| compound | symmetry | theory | result | observed |
|---|---|---|---|---|
| Np2PaNa3N6 | C2/m, no. 12 | r²SCAN shifted to the HSE06 gap | long-wavelength limit of the optical refractive index n_∞ 2.45; optical permittivity ε_opt 5.99; RI at 589 nm 2.66; zero-frequency electronic birefringence Δn(0) 0.677; birefringence (λ = 589 nm) 0.797; absorption threshold for vertical transitions at α = 1 μm⁻¹ 2.39 eV | - |
| VK2FrO4 | I-42m, no. 121 | r²SCAN+U | electric field gradient V_zz at Fr -16.5 ×10²¹ V/m²; EFG asymmetry (Fr) 0.00; electric field gradient V_zz at K 4.06 ×10²¹ V/m²; EFG asymmetry (K) 0.00; magnitude of the K quadrupole coupling constant 5.92 MHz; highest zero-field quadrupole resonance frequency of the K nuclei 2.96 MHz | - |
| Sc3SiSe | P21/m, no. 11 | r2SCAN | mean net atomic charge of Sc from Bader analysis 1.35 e; mean net atomic charge of Si from Bader analysis -2.43 e; mean net atomic charge of Se from Bader analysis -1.61 e | - |
| Ba2NiMnClF7 | P21/m | r²SCAN+U | volume 16 A^3/atom | volume 16.18 Å³/atom (diffraction) |
| cesium zinc borate fluoride | R32, no. 155 | r2SCAN | in-plane (ab) electron effective mass 0.53 m₀; electron effective mass m_e* along the c direction 0.57 m₀ | - |
| Ca4Ag5Ge3 | Cm | r2SCAN | n(Ag 4d) per atom summed over filled states 9.8; normalized first moment of the occupied Ag 4d projected density of states about E_F -5.25 eV; n(Ge 4s) per atom summed over filled states 1.7; normalized first moment of the occupied Ge 4s projected density of states about E_F -8.56 eV; n(Ge 4p) per atom summed over filled states 3.7; normalized first moment of the occupied Ge 4p projected density of states about E_F -2.54 eV | - |
| Al3Au6Cu | P21/m, no. 11 | r2SCAN | calculated band gap 0.0 eV | - |
| C9H8N2 | Pc, no. 7 | r²SCAN+rVV10 shifted to the HSE06 gap | absorption threshold for vertical transitions at α = 1 μm⁻¹ 4.04 eV; calculated excess of the optical onset over the energy gap 0.00 eV; absorption threshold for vertical transitions at α = 10 μm⁻¹ 4.18 eV; direct absorption coefficient at 589 nm 0.00 per μm; ideal PCE at 0.5 μm absorber thickness (direct transitions only) 0.0 % | - |
| Ra2HOAt | C2/m, no. 12 | r²SCAN shifted to the HSE06 gap+SOC | absorption threshold for vertical transitions at α = 1 μm⁻¹ 3.54 eV; calculated excess of the optical onset over the energy gap 0.07 eV; absorption threshold for vertical transitions at α = 10 μm⁻¹ 3.96 eV; direct absorption coefficient at 589 nm 0.00 per μm; ideal PCE at 0.5 μm absorber thickness (direct transitions only) 1.1 % | - |
| Al16Fe3La4 | P4/mmm, no. 123 | r2SCAN | K_0 76 GPa | - |
| PbLiClF2 | Cmcm, no. 63 | r²SCAN shifted to the HSE06 gap+SOC | refractive index n_a at 589 nm 1.95; refractive index along the b axis at 589 nm 1.84; index of refraction along c at a wavelength of 589 nm 1.92 | - |
| Zn2Ni9Hf | P4/mmm, no. 123 | r2SCAN | normalized volume derivative of the magnetic moment, (V/M)(dM/dV) 1.01; bulk modulus under hydrostatic loading 194 GPa | - |
| Cr4SiSe8 | F-43m, no. 216 | r2SCAN | energy separation to the next valence band of the same spin 0.00 eV | - |
| Al3CoHf3Ge2 | P-62m, no. 189 | r2SCAN | average interband ε₂ between 800 and 2500 nm 25 | - |
| GaTa2C MAX phase | P63/mmc, no. 194 | r2SCAN | electric field gradient V_zz at Ta 9.25 ×10²¹ V/m²; EFG asymmetry (Ta) 0.00; magnitude of the Ta quadrupole coupling constant 709 MHz; highest zero-field quadrupole resonance frequency of the Ta nuclei 152 MHz; electric field gradient V_zz at Ga -12.8 ×10²¹ V/m²; EFG asymmetry (Ga) 0.00 | - |
| VBaO3 | P1, no. 1 | r²SCAN+U | elastic modulus c45 0.3 GPa; elastic modulus c46 -0.7 GPa; elastic modulus c56 2.5 GPa | - |